Simulation summary

cobalt tin fluoride (CoSnF$_6$) in R$\bar{3}$, (10$\bar{1}$0) surface plane, 6.0 Å thick film | HSE06 hybrid DFT | electron affinity: 5.0 eV
TaPt2SSe5 in P3m1, neutral Se vacancy (site 5 of 5), 36-atom cell | rVV10 | density of states within about 0.4 eV of the Fermi level: 0.378 states/eV per atom
Ti3In in Pm-3m, (111) surface, 11.9 Å film | HSE06 hybrid DFT (remark: doubtful: it includes the strain energy of another functional's geometry) | surface energy: 1.8 J/m²
zirconium diselenide in P6$_3$mc | HSE12 | mean electron mass: 0.56 electron masses
La-In-Al compound La$_6$In$_2$Al in P$\bar{6}$2m, (10$\bar{1}$0) surface plane, 21.9 Å thick film | mBEEF | calculated band gap: 0.0 eV
Y-Ti-Sn compound YTi$_6$Sn$_4$ in R$\bar{3}$m | HSE06 hybrid DFT (remark: doubtful: it includes the strain energy of another functional's geometry) | energy of formation: -0.5 eV per atom
francium rhodium fluoride (FrRhF$_6$) in R$\bar{3}$, (11$\bar{2}$0) surface plane, 8.0 Å thick film | GGA-PBEsol | surface energy: 0.1 J/m²
FePd5Au2 in I4/mmm, Cr substituting for Fe, 1 in 4 | r2SCAN meta-GGA | lattice constant a: 5.654 Å | lattice constant c: 7.695 Å | mean distance from the doped site to its 12 nearest neighbours: 2.822 Å | change in volume per atom: 0.367 %
barium niobium oxide (BaNb$_4$O$_6$) in P4/mmm, Pb-on-Nb substitution (5-fold site), Pb doping level: 25% | GGA-PBEsol | density of states within about 0.4 eV of the Fermi level: 0.162 states/eV per atom
scandium oxide (Sc$_3$O) in P6$_3$22, (11$\bar{2}$0) surface plane, 11.1 Å thick film | SevenNet-0 (machine-learned potential) | surface energy: 0.9 J/m²
tungsten molybdenum oxide (W$_4$MoO$_{12}$) in I4/mmm | HSE06 hybrid DFT | density of states within about 0.4 eV of the Fermi level: 0.236 states/eV per atom | spin polarisation near the Fermi level: 12.70 % | largest spin moment on one atom: 0.965 μB
Ta-Mo compound TaMo$_6$ in R$\bar{3}$ | WC (remark: doubtful: it includes the strain energy of another functional's geometry) | energy of formation: -0.1 eV per atom
La-Rh-Zn compound La$_2$RhZn$_3$ in Pmm2, Pt-on-Rh substitution, sublattice concentration 1/4 | HSE06 hybrid DFT | density of states within about 0.4 eV of the Fermi level: 0.615 states/eV per atom
ordered In$_{0.8}$Ga$_{0.2}$As in Cm | r2SCAN meta-GGA | lattice constant a: 7.376 Å | lattice constant b: 21.30 Å | lattice constant c: 4.256 Å | density: 5.496 g/cm³ | mean distance to the nearest neighbour: 2.570 Å | mean distance from Ga to its 4 nearest neighbours: 2.492 Å
ZnCd$_2$SSe$_2$ (110) surface in Cmc2$_1$, 18.6 Å thick film | GAM | electron affinity: 4.5 eV
Ba-Pt-Au compound Ba$_6$Pt$_2$Au in P$\bar{3}$1m, (10$\bar{1}$0) surface plane, 6.8 Å thick film | WC | density of states within about 0.2 eV of the Fermi level: 0.513 states/eV per atom
Ta-Mo compound Ta$_5$Mo$_2$ in I4/mmm, (100) surface plane, 4.8 Å thick film | GGA-PBEsol | surface energy: 3.2 J/m²
cesium molybdenum fluoride (Cs$_2$MoF$_6$) in P$\bar{3}$m1, Rb-on-Cs substitution, sublattice concentration 1/6 | revPBE0 (remark: doubtful: the cells may differ in a second way, such as a distortion that only some of them made, so their differences needn't come from the stated change) | calculated widest gap near the Fermi level: 3.827 eV | calculated gap between filled and empty levels: 3.209 eV
Mg-Sc-Pd-Ni compound MgScPdNi in F$\bar{4}$3m, neutral Pd antisite on the Sc site, 32-atom simulation cell, with respect to the elemental phases | GGA-PBEsol | defect formation energy: 0.9 eV
Sr-Bi compound Sr$_2$Bi$_3$ in C2/m, Ge-on-Bi substitution (9-fold site), sublattice concentration 1/15 | PET-MAD-S 1.6 (machine-learned potential) | substitution energy: 0.7 eV
ilmenite-type magnesium metagermanate, Ru-on-Mg substitution, sublattice concentration 1/8 | MS0 (remark: doubtful) | calculated widest gap near the Fermi level: 2.842 eV [experiment: undoped MgGeO3 (Pbca): optical gap = 5.68 eV (polycrystal, 295 K, diffuse reflectance)]
Zr-Rh-Sn compound Zr$_6$RhSn in Pm$\bar{3}$, neutral missing Rh atom, 32-atom host supercell | rVV10 | density of states within about 0.4 eV of the Fermi level: 1.133 states/eV per atom
Ir-Rh-Pt compound IrRh$_2$Pt in P4/mmm, Mn-on-Rh substitution, sublattice concentration 1/16 | r²SCAN-L (remark: doubtful) | net spin moment of the cell: 2.07 μB
UPb2 in Cmmm, (100) surface, 4.5 Å film | DFT-LDA | net moment: 0.5 μB per atom